| Crystal | Space group | System | Functional | Result | experiment |
|---|---|---|---|---|---|
| PtNiSi2 | Pm | -1.6% biaxial strain in the (001) plane | r2SCAN | a 5.272 Å; b lattice parameter 3.407 Å; unit-cell parameter c 11.85 Å; volumetric mass density 9.674 g/cm3; mean NN distance 2.326 Å; minimum first-shell coordination distance d_min of Ni 2.254 Å | - |
| MnFeGe | Pmmn | - | r2SCAN | a 3.127 Å; b lattice parameter 3.886 Å; unit-cell parameter c 6.593 Å; volumetric mass density 7.603 g/cm3; mean NN distance 2.453 Å; minimum first-shell coordination distance d_min of Mn 2.483 Å | - |
| MgCu₂SiSe₄ | #31 | +3% biaxial strain in the (010) plane | r2SCAN | a 8.187 Å; b lattice parameter 6.607 Å; unit-cell parameter c 6.709 Å; volumetric mass density 4.533 g/cm3; mean NN distance 2.377 Å; minimum first-shell coordination distance d_min of Si 2.295 Å | MgCu2SiSe4 (Pmn21): a = 7.953, b = 6.797, c = 6.507 Å (single crystal, 293 K, single-crystal X-ray diffraction, on the paper's own axes); unstrained MgCu2SiSe4 (orthorhombic, Pmn21): density 4.676 g/cm³ (single crystal, calculated from X-ray cell) |
| Ni | - | -1.5% uniaxial strain along [111] | r2SCAN | a 3.469 Å; volumetric mass density 9.340 g/cm3; mean NN distance 2.438 Å; minimum first-shell coordination distance d_min of Ni 2.438 Å; longest Ni bond length in the first coordination shell 2.468 Å; mean lateral strain ε_lat 0.366 % | unstrained Ni (cubic, Fm-3m): density 8.9 g/cm³ (293 K); unstrained Ni (face-centered cubic, Fm-3m): a = 3.524 Å (300 K) |
| HfTiMoPd | #99 | - | r2SCAN | a 3.249 Å; unit-cell parameter c 6.386 Å; volumetric mass density 10.56 g/cm3; mean NN distance 2.766 Å; minimum first-shell coordination distance d_min of Hf 2.826 Å; longest Hf bond length in the first coordination shell 3.315 Å | - |
| Fe₃Co₂Ni₇ | #5 | -2% biaxial strain in the (001) plane | PBEsol | a 8.337 Å; b lattice parameter 4.846 Å; unit-cell parameter c 6.101 Å; volumetric mass density 9.381 g/cm3; mean NN distance 2.404 Å; minimum first-shell coordination distance d_min of Ni 2.404 Å | - |
| FeMoO₄Cl | #129 | - | rVV10 | a 6.723 Å; unit-cell parameter c 5.340 Å; volumetric mass density 3.457 g/cm3; mean NN distance 1.874 Å | a = 6.685, c = 5.089 Å (diffraction) |
| Nb₂ZrSeTe₅ | #156 | +2.4% biaxial strain in the (0001) plane | r2SCAN+D3(BJ) | a 3.822 Å; unit-cell parameter c 19.81 Å; volumetric mass density 6.587 g/cm3; mean NN distance 2.803 Å; minimum first-shell coordination distance d_min of Nb 2.649 Å; longest Nb bond length in the first coordination shell 2.839 Å | - |